Calculated properties

HfO8Ti2V [Cmmm], +0.8% (010) biaxial strain by GGA-PBE -> net magnetization 0.08 μB per atom
FeB-type MnB [Pnma], +4.5% biaxial strain in the (001) plane, other dimensions held by GGA-PBEsol -> net magnetization 0.96 μB per atom; vs lab value: unstrained MnB (Pnma): saturation moment per atom = 0.96 μB
CoMnNi6 [Pmm2] by GGA-PBE -> net magnetization 1.06 μB per atom
Cl4Li2Mn [Fmmm] by GGA-PBEsol -> net magnetization 0.00 μB per atom
FeNi [Pm-3m], at 7.5 GPa by PW91 -> net magnetization 1.71 μB per atom; vs lab value: Fe0.5Ni0.5 (alloy, Fm-3m) at ambient pressure: saturation moment per atom = 1.65 μB (magnetisation)
Be2Ti [Fd-3m], at 9 GPa by GGA-PBE -> net magnetization 0.37 μB per atom
As2FeK2O7 [P-42_1m] by r²SCAN -> net magnetization 0.00 μB per atom
Au2CdGd2 [P4/mbm] by PBE+U -> net magnetization 3.05 μB per atom
Co2SSe [C222], on the lattice of Fe2SSe by LDA -> net magnetization 0.00 μB per atom
Mn2FePd9 [P4/mmm] by GGA-PBE -> net magnetization 1.13 μB per atom
Hf3S10V2 [P-3m1], with the lattice vectors of Hf3V2Se10 by LDA -> net magnetization 0.14 μB per atom
Mg8Ni4B [Fd-3m] by GGA-PBE -> net magnetization 0.00 μB per atom
Se2V, two-dimensional crystal by GGA-PBEsol -> net magnetization 0.12 μB per atom
Co4Fe2SbSi [R-3m] by GGA-PBE -> net magnetization 1.20 μB per atom
S2Se2SnV [P3m1] by LDA -> net magnetization 0.17 μB per atom
La2O6ScTi [P4/mmm], at 6 GPa by r²SCAN -> net magnetization 0.09 μB per atom